Calculated properties

Pd2Si in R-3m
functional: HSE06
computed E_gap: 0.00 eV
experiment: Pd2Si (P-62m): band gap = 0 eV (a metal, no gap)

Sr4BiNTe in I4mm, No. 107
functional: HSE06
computed E_gap: 1.34 eV

CoGa2O4 (cobalt gallium oxide) in P4122, No. 91
functional: HSE06
computed E_gap: 2.85 eV
experiment: CoGa2O4 (Fd-3m): optical gap = 3.55 eV (single crystal, melt-grown bulk, ellipsometry)

Na3GeTe3 in P21/c, No. 14
functional: r2SCAN+rVV10
computed E_gap: 1.62 eV

FrKPo4 in P4/mmm, No. 123
functional: r2SCAN+rVV10
computed E_gap: 0.00 eV

CsCoScF6 (cesium cobalt scandium fluoride) in C2/m, No. 12
functional: HSE06
computed E_gap: 5.10 eV

Rb3Tl2PaS6 (rubidium thallium protactinium sulfide) in C2/m, No. 12
functional: HSE06
computed E_gap: 0.00 eV

CaAgTeF in P4/nmm, No. 129
functional: r²SCAN
computed E_gap: 1.84 eV

CsRbInBr3 (cesium rubidium indium bromide) in Cmmm, No. 65
functional: HSE06
computed E_gap: 1.03 eV

Ac2NbVO6 (actinium niobium vanadium oxide) in R-3, No. 148
functional: r2SCAN+U
computed E_gap: 0.35 eV

La6Ga11NbO28 (lanthanum gallium niobium oxide) in C2, No. 5
functional: HSE06
computed E_gap: 5.03 eV
experiment: La3Ga5.5Nb0.5O14 (Ca3Ga2Ge4O14 type, trigonal (also called orthorhombic in the paper), P321): band gap = 3.95 eV (powder, 300 K, UV-vis absorption)

Fe2Pd7Cu2 in C2/m
functional: r²SCAN
computed E_gap: 0.00 eV

RbKNpBr6 (rubidium potassium neptunium bromide) in P-31c, No. 163
functional: r2SCAN+U
computed E_gap: 2.09 eV

MnNbSe4 (manganese niobium selenide) in C2/m, No. 12
functional: HSE06
computed E_gap: 0.00 eV

La2AuIn7 in P4mm
functional: r²SCAN
computed E_gap: 0.00 eV

NiP3O9 in P-1, No. 2
functional: HSE06
computed E_gap: 1.44 eV